the terbium copper iron oxide TbCu3Fe4O12 in Im-3 was studied in r2SCAN+U (remark: 4f levels left out), where its calculated band-gap energy equals 0.97 eV.

rubidium cadmium chloride in Pnma was studied in r2SCAN+rVV10, where its calculated band-gap energy equals 4.33 eV.

the sodium chromium chloride Na2CrCl4 in P21/c was studied in r2SCAN+U, where its calculated band-gap energy equals 1.82 eV.

Within r²SCAN, parakeldyshite (Na2ZrSi2O7) in P-1 is found to have a calculated band-gap energy of 5.42 eV.

the bismuth gallium oxide BiGaO3 in P4mm was studied in r²SCAN, where its calculated band-gap energy equals 2.30 eV.

NaY(CO3)F2 in Pnma was studied in r²SCAN, where its calculated band-gap energy equals 6.00 eV.

ordered W0.5Mo0.5S2 in P-3m1 was studied in r2SCAN+rVV10, where its calculated band-gap energy equals 0.98 eV. In experiments on W0.5Mo0.5S2 (alloy, P63/mmc), the band gap is 1.4 eV (photoluminescence at ambient conditions).

Within r²SCAN, BaMgAsF in P4/nmm is found to have a calculated band-gap energy of 1.96 eV.

Within r²SCAN, the copper cadmium fluoride CuCdF4 in I4/mcm is found to have a calculated band-gap energy of 2.26 eV.

BiRhS in P213 was studied in r²SCAN, where its calculated band-gap energy equals 0.59 eV.

SI2O6 in C2/c was studied in r2SCAN+rVV10, where its calculated band-gap energy equals 2.22 eV.

the strontium titanium oxide SrTi2O5 in C2 was studied in r²SCAN, where its calculated band-gap energy equals 2.45 eV.

Within r2SCAN+rVV10, the barium yttrium gold telluride BaYAuTe3 in Cmcm is found to have a calculated band-gap energy of 0.86 eV.

the zirconium niobium oxide ZrNbO4 in C2/m was studied in r²SCAN, where its calculated band-gap energy equals 0.30 eV.

the calcium copper arsenide CaCu4As2 in R-3m was studied in r²SCAN, where its calculated band-gap energy equals 0.00 eV.

Within r2SCAN+rVV10, PdSb2S4 in P21/c is found to have a calculated band-gap energy of 0.79 eV.

Within r²SCAN, bismuth copper oxysulfide in P4/nmm is found to have a calculated band-gap energy of 0.76 eV. When it is measured, the band gap is 1.07 eV (approximate).

Within r2SCAN+rVV10, InOCl in Pmmn is found to have a calculated band-gap energy of 3.08 eV.

Ca2ZnTeO6 in R-3 was studied in r²SCAN, where its calculated band-gap energy equals 3.07 eV.

Cu2ZnSnSeS3 in P1 was studied in r²SCAN, where its calculated band-gap energy equals 0.37 eV.

mercury(II) hydroxide fluoride in P212121 was studied in r²SCAN, where its calculated band-gap energy equals 1.72 eV.

YbMgNiH4 in P213 was studied in r²SCAN, where its calculated band-gap energy equals 0.72 eV.

Within r²SCAN, SrI2·H2O in Pnma is found to have a calculated band-gap energy of 4.44 eV.

Within r2SCAN+U, BaCeI4 in C2/c is found to have a calculated band-gap energy of 0.00 eV.

Ag3SbF12 in P-1 was studied in r²SCAN, where its calculated band-gap energy equals 0.22 eV.

the calcium nickel fluoride CaNiF4 in C2/c was studied in r2SCAN+U, where its calculated band-gap energy equals 4.63 eV.

Within r²SCAN, the manganese rhodium sulfide MnRh2S4 in Fd-3m is found to have a calculated band-gap energy of 0.91 eV.

Within r²SCAN, the hafnium niobium oxide HfNbO4 in I41md is found to have a calculated band-gap energy of 0.30 eV.

Within r2SCAN+rVV10, Ba6TeSe3S2 in C2/m is found to have a calculated band-gap energy of 2.07 eV.

Within r²SCAN, rubidium tetrafluoroaluminate in P4/mmm is found to have a calculated band-gap energy of 8.06 eV.

Within r2SCAN+rVV10, Ca3Se2S in Immm is found to have a calculated band-gap energy of 2.48 eV.

Ca2Sb2S5 in P21/c was studied in r2SCAN+rVV10, where its calculated band-gap energy equals 1.75 eV.